Computed values

| formula | space group | system | experiment | method | result |
|---|---|---|---|---|---|
| Cl6 Sn1 Sr1 Tl2 | R3, rhombohedral | neutral Tl-site vacancy (site 2 of 2), calculated in a cell of 30 atoms | - | HSE | calculated maximum bandgap in the neighbourhood of the Fermi energy 2.599 eV; calculated electronic gap between occupied and empty levels 0.952 eV; net spin magnetic moment per cell 1 μ_B; largest local spin magnetic moment μ$_{spin}$ 0.310 μ_B |
| Mg2 Na1 P2 Rb1 | P4mm, tetragonal | Sr-for-Rb substitution, on 1 of 8 sublattice sites | - | GGA-PBEsol | calculated maximum bandgap in the neighbourhood of the Fermi energy 1.216 eV; calculated electronic gap between occupied and empty levels 0.000 eV |
| chalcopyrite AgGaSe2 | I-42d | - | band gap = 1.83 eV | TM | calculated maximum bandgap in the neighbourhood of the Fermi energy 0.628 eV; calculated electronic gap between occupied and empty levels 0.628 eV |
| Cu1 K1 Te1 | P6$_3$/mmc, hexagonal | - | - | HSE03 | calculated maximum bandgap in the neighbourhood of the Fermi energy 1.492 eV; calculated electronic gap between occupied and empty levels 1.492 eV |
| Mg2 S1 Te3 Zn2 | Pm, monoclinic | - | - | DD-PBE0 | calculated maximum bandgap in the neighbourhood of the Fermi energy 2.522 eV; calculated electronic gap between occupied and empty levels 2.522 eV |
| UCd2O5 | C2/c | N substituting for O (site 2 of 3), 1 in 20 | - | PBEsol+U | calculated maximum bandgap in the neighbourhood of the Fermi energy 2.083 eV; calculated electronic gap between occupied and empty levels 0.432 eV |
| Bi2 Mg1 O6 | P4$_2$/mnm, tetragonal | As-for-Bi substitution, on 1 of 8 sublattice sites | undoped Bi2 Mg1 O6 (P42/mnm): optical gap = 1.8 eV (diffuse reflectance) | HSE | calculated maximum bandgap in the neighbourhood of the Fermi energy 1.185 eV; calculated electronic gap between occupied and empty levels 1.185 eV |
| monoclinic Ag$_2$CO$_3$ | - | - | optical gap = 2.36 eV (from a Tauc plot for an indirect gap, at an unstated temperature, by diffuse reflectance, on a powder) | DFT-LDA | calculated maximum bandgap in the neighbourhood of the Fermi energy 0.455 eV; calculated electronic gap between occupied and empty levels 0.455 eV |